Calculated properties

Hf18C12Te5 in P-62m by r2SCAN (remark: the magnetic order is undecided) -> largest atomic moment 0.04 μB, magnetisation 0.02 T, size of the spin polarisation at Fermi level 15 %
zinc carbodiimide in I-42d by r2SCAN -> formation energy -0.1 eV/atom
scandium sesquioxide in Pna21 by HSE06 -> formation energy -3.6 eV/atom; vs experimental value: Sc2O3 (Ia-3): formation enthalpy = -1870 kJ/mol
BiIn(BO3)2 in R-3 by HSE06 -> calculated band gap 4.9 eV
(001)-oriented cupric chromate surface in P-1 by r²SCAN+U+rVV10 -> surface energy 0.2 J/m2
As2Se3 in P21212 by r²SCAN+D4 -> net magnetic moment 0.0 μB/atom
(0001)-oriented Sn3Sb2SeI4 surface in R3m by r²SCAN+rVV10 -> surface energy 0.1 J/m2
cerium orthoniobate in C2/c by r2SCAN -> formation energy -3.4 eV/atom
GdSnI8O23Cl in P1 by rev-vdW-DF2 -> formation energy -0.7 eV/atom
(H3O)HgF3 in R-3 by HSE06 -> calculated band gap 4.3 eV
gallium(III) phosphate in P2/c by derived from a search for surface states (r²SCAN) -> share of the crystal's semilocal gap that the face keeps 92 %
magnesium tin nitride in Fd-3m by HSE06 -> calculated least direct gap 3.44 eV, calculated band gap with spin-orbit coupling 3.20 eV; vs experimental value: MgSnN2 (alloy, Fm-3m): band gap = 2.3 eV
Na3SrNb4O12 in Im-3, (310) surface by r2SCAN -> surface energy 1.3 J/m2
Pd8GeS in P-4, (001) surface by r2SCAN (remark: on (001), with the saddle 0.12 eV below the gas) -> barrier to splitting gaseous H2 in r2SCAN 0 eV
BeNiF6 in R-3 by r²SCAN+rVV10 -> volume 9 Å³/atom
Ca3SnBr8 in R-3m by r²SCAN+rVV10 -> density 3.72 g/cm³, energy above competing phases 14 meV/atom, cohesive energy 3.74 eV/atom
Cd3BeTe4 in P-43m by G0W0 with spin-orbit coupling -> calculated band gap 2.1 eV
Pd2Sn in Pnma by r2SCAN -> volume 17 Å³/atom
Co2NiN in C2221 by r2SCAN -> density 8.18 g/cm³, cohesive energy 4.59 eV/atom, states at Fermi level 0.427 per eV per atom
orthorhombic iron diselenide by r²SCAN+rVV10 -> mean surface energy of the equilibrium shape 1.18 J/m², share of the equilibrium shape on its main form of face 51 %, flatness of the equilibrium shape 1.08, elongation of the equilibrium shape 1.1, sphericity of the equilibrium shape 0.90, formation energy of a 5 nm particle -0.181 eV per atom
Sr3As2O6 in R-3c by HSE06 -> calculated band gap 4.6 eV
half-Heusler HfIrAs by HSE06 -> calculated band gap 0.2 eV
CsTi4W6In4 in P4/mmm by r²SCAN+rVV10 -> calculated band gap 0.0 eV
CsAsS in R-3 by r²SCAN+rVV10 -> bulk modulus 15 GPa